First-principles data

Formula; Symmetry; System; observed; Method; Remark; Result
TiCo3Al2; Cmmm; -; -; PET-OMat-S (machine-learned potential); -; volume 12.1 Å³/atom
Sc4SnGeSe2; P2/m; -; -; DFT (PBEsol); -; volume 21.1 Å³/atom
Ta3Mo2Fe; P4/mmm; -; -; DFT-LDA; -; net magnetic moment 0.10 μB/atom
Ir2Ni4In2C; P4/mmm; neutral In on the Ir site, supercell size: 36 atoms; -; r2SCAN meta-GGA; doubtful: the average over energy may be far from the value at the Fermi level itself, and can even change the other way; density of states within about 0.4 eV of the Fermi level 0.458 states/eV per atom
Cu4Sn3Bi; Pmm2; substitutional Sb on the Bi site, substitution level 1/4; -; HSEsol; -; density of states within about 0.4 eV of the Fermi level 0.305 states/eV per atom
ordered InTe0.75S0.25; Fmm2; -; -; DFT-LDA; -; volume 28.0 Å³/atom
bcc niobium; -; substitutional As atom, 6.25% As substitution; -; r2SCAN meta-GGA; -; density of states within about 0.4 eV of the Fermi level 1.099 states/eV per atom
Ga2SiO5; Cmcm; substitutional Ni on the Ga site, 25% Ni substitution; -; HISS; doubtful; calculated widest gap near the Fermi level 2.441 eV
Sn3Br2I4; P-3m1; substitutional Sb on the Sn site (next to 3 Br and 3 I), substitution level 1/12; -; HSE06 hybrid DFT; doubtful: it includes the strain energy of another functional's geometry; substitution energy 2.09 eV
YScAuAg; P4mm; -; -; DFT (PBEsol); -; bulk modulus 93 GPa
BaHfS3 (barium hafnium sulfide); Cmmm; -; -; HSE06 hybrid DFT; -; "calculated widest gap near the Fermi level 1.634 eV; calculated gap between filled and empty levels 1.634 eV"
CaFe4Al8; I4/mmm; -; ordered moment 0.714 μB (for Fe, 4 K, neutron powder diffraction); DFT (PBEsol); doubtful: it relaxed to a cell whose proportions differ from the given one's by over 8%; "density of states within about 0.4 eV of the Fermi level 0.616 states/eV per atom; spin polarisation near the Fermi level -24.75 %; largest spin moment on one atom 1.433 μB"
MgCu2In; Fm-3m; (110) slab, 4.4 Å thick layer; -; r2SCAN+SOC; doubtful; work function 4.02 eV
NaLuPo2; R-3m; (11-20) slab, 4.4 Å thick layer; -; r2SCAN meta-GGA; -; calculated band gap 2.13 eV
AgCu2Al; P4mm; -; -; DFT-LDA; -; density of states within about 0.4 eV of the Fermi level 0.262 states/eV per atom
Co2PtTe6; P-31m; (11-20) slab, 13.4 Å thick layer; -; HSE03; -; calculated band gap 0.00 eV
PBr5 (phosphorus pentabromide); Pbcm; -; volume 32.83 Å³/atom (diffraction); MACE-MPA-0 (machine-learned potential); -; volume 40.7 Å³/atom
Ca2SnGeTe4; P2/m; substitutional Ga on the Sn site, substitution level 1/4; -; r2SCAN+rVV10; -; substitution energy 0.62 eV
RbLiSiF6; P312; neutral vacant F site, supercell size: 27 atoms; -; r2SCAN+D4; -; "net spin moment of the cell 1 μB; largest spin moment on one atom 0.130 μB"
Ti3Co2Cu3; P-62m; (10-10) slab, 11.2 Å thick layer; -; r2SCAN meta-GGA; -; work function 3.92 eV
YZrCu4Si4; P4/mmm; substitutional Fe on the Cu site, 12.5% Fe substitution; -; HSE06 hybrid DFT; -; "density of states within about 0.4 eV of the Fermi level 0.205 states/eV per atom; spin polarisation near the Fermi level -11.22 %; largest spin moment on one atom 2.307 μB"
Hf4InSn; P4/mcc; (101) slab, 8.6 Å thick layer; -; r2SCAN+SOC; -; work function 3.84 eV
Pb6S5Se; P-3m1; substitutional Te on the S site (site 2 of 3), substitution level 1/15; -; r2SCAN meta-GGA; -; "lattice constant a 4.275 Å; lattice constant c 20.91 Å; mean distance from the doped site to its 6 nearest neighbours 3.165 Å; change in volume per atom 1.664 %"
ThNAt; P4/nmm; free-standing 2D crystal, 2 layers thick; -; r2SCAN+D3(BJ); -; cleavage energy 0.30 J/m2